PET-OMat-S (machine-learned potential) predicts that the (110) surface of Ru2GeSi [Fm-3m] (8.4 Å film) has a surface energy of 1.3 J/m2.
hybrid DFT (HSE06) predicts that the (110) surface of Sc4AuGa3 [P4/mmm] (9.4 Å film) has a work function of 4.0 eV.
DFT (r2SCAN) predicts that the (0001) facet of ScAl2Si2 [No. 164] (6.2 Å film) has a density of states within about 0.2 eV of the Fermi level of 0.476 states/eV per atom.
HISS gives a sheet of SnGeS2Se2 [P21/m] (2 layers) an electron affinity of 5.3 eV.
mBEEF gives neutral V_S (site 6 of 10) in Ta3NbMoS10 [No. 160] (45-atom cell, from the pure elements) (remark: doubtful: it includes the strain energy of another functional's geometry) a formation energy of 2.1 eV.
r2SCAN+D4 predicts that neutral V_Ba (next to 6 Ag and 1 Ga) in Ba4Ag3Ga [No. 25] (32-atom cell) has a density of states within about 0.4 eV of the Fermi level of 0.751 states/eV per atom.
DFT-PBEsol gives the (11-20) surface of TaRuGe [P-6m2] (4.3 Å film) (remark: doubtful) a density of states within about 0.2 eV of the Fermi level of 1.065 states/eV per atom.
DFT-PBEsol gives Ti6VCrMn8 [No. 139] a density of 7.026 g/cm³, a mean distance to the nearest neighbour of 2.494 Å, a lattice constant a of 4.101 Å, a lattice constant c of 23.32 Å, a mean distance from V to its 8 nearest neighbours of 2.456 Å and a mean distance from Cr to its 8 nearest neighbours of 2.456 Å.
DFT (r2SCAN) predicts that neutral Pd_Cu in CoPd9Cu2 [No. 123] (48-atom cell) (remark: not the ground state; doubtful) has a net spin moment of the cell of 16.84 μB.
r2SCAN+D3(BJ) predicts that Lu4In2C3At6 [No. 12] has a density of 9.280 g/cm³, a mean distance to the nearest neighbour of 2.727 Å, a lattice constant a of 6.647 Å, a lattice constant b of 11.39 Å, a lattice constant c of 10.52 Å and a β of the conventional cell of 90.00 °.
DFT (LDA) gives Ta substituting for Pt in fluorite-type PtSn2 [Fm-3m] (1 in 8) a density of states within about 0.4 eV of the Fermi level of 0.434 states/eV per atom.
DFT-PBEsol gives a (101)-cut slab of TaAu (about 12 Å thick ({111} on the underlying cubic axes), with V for the outermost Ta) a net magnetic moment of 0.5 μB/atom.
r2SCAN+SOC predicts that the (100) facet of LaAg2Sn2 [No. 139] (9.0 Å film) has a calculated band gap of 0.0 eV.
mTASK predicts that the (10-10) facet of AuCoS2 [No. 166] (5.7 Å film) has a work function of 4.9 eV.
hybrid DFT (HSE06) gives neutral W_Al (site 1 of 3) in WAl3 [No. 25] (32-atom cell) a density of states within about 0.4 eV of the Fermi level of 0.289 states/eV per atom.
vdW-DF3-opt2 gives silver aluminum sulfide (AgAlS2) [No. 156] a volume of 18 Å³/atom. Experiment gives it a volume of 18.14 Å³/atom (diffraction).
hybrid DFT (HSE06) gives Al substituting for Ni in MgNiSi [P4/nmm] (1 in 8) (remark: doubtful) a substitution energy of 0.7 eV.
optPBE-vdW predicts that In4PAsBiSb [No. 6] has a bulk modulus of 40 GPa.
HSE12s+SOC gives Mg2IrSi2 [No. 127] a calculated band gap of 0.0 eV.
DFT (r2SCAN) predicts that S_O (site 1 of 4) in MgW2O6 [No. 31] (1 in 24) has a lattice constant a of 7.687 Å, a lattice constant b of 5.345 Å, a lattice constant c of 5.196 Å, a mean distance from the doped site to its 3 nearest neighbours of 2.317 Å and a change in volume per atom of 3.388 %.
DFT-PBEsol predicts that Ta2Ni2GeSi [No. 26] has a bulk modulus of 229 GPa.
vdW-DF-cx gives Ti5Al2C2N [No. 166] a density of states within about 0.4 eV of the Fermi level of 0.391 states/eV per atom.
mBJ gives Ge3Se5O [No. 1] a calculated band gap of 1.7 eV.
DFT-PBEsol gives the (010) facet of LiFeAl2O6 [No. 12] (8.4 Å film) (remark: not the ground state) a calculated band gap of 0.6 eV.
hybrid DFT (HSE06) predicts that the (001) surface of KInS [Cmcm] (6.0 Å film) has a calculated smallest direct gap of 2.202 eV.
r2SCAN+D3(BJ) predicts that the (110) facet of Ti2Nb2CN3 [No. 123] (8.6 Å film) has a surface energy of 1.9 J/m2.
hybrid DFT (HSE06) gives Sr_La in LaVNiP2 [No. 119] (1 in 5) a density of states within about 0.4 eV of the Fermi level of 0.210 states/eV per atom, a spin polarisation near the Fermi level of 72.79 %, a net spin moment of the cell of 8.915 μB and a largest spin moment on one atom of 1.821 μB.
DFT (LDA) predicts that the (100) surface of RuCoSi2 [P21] (9.1 Å film) (remark: doubtful: it includes the strain energy of another functional's geometry) has a surface energy of 2.8 J/m2.
HSE06+D3 predicts that a 2D sheet of AlPSiS [No. 156] (1 layer) has a mean electron effective mass of 0.79 m_e.
DFT (r2SCAN) predicts that Hf3W2Ti3Si8 [Pm] has a density of states within about 0.4 eV of the Fermi level of 0.483 states/eV per atom.
hybrid DFT (HSE06) gives Sc6FeZn5 [Immm] a density of states within about 0.4 eV of the Fermi level of 0.472 states/eV per atom.
hybrid DFT (HSE06) gives vanadium at the tantalum position in Y2TaNbO8 [No. 8] (1 in 4) a calculated widest gap near the Fermi level of 4.441 eV and a calculated gap between filled and empty levels of 4.441 eV.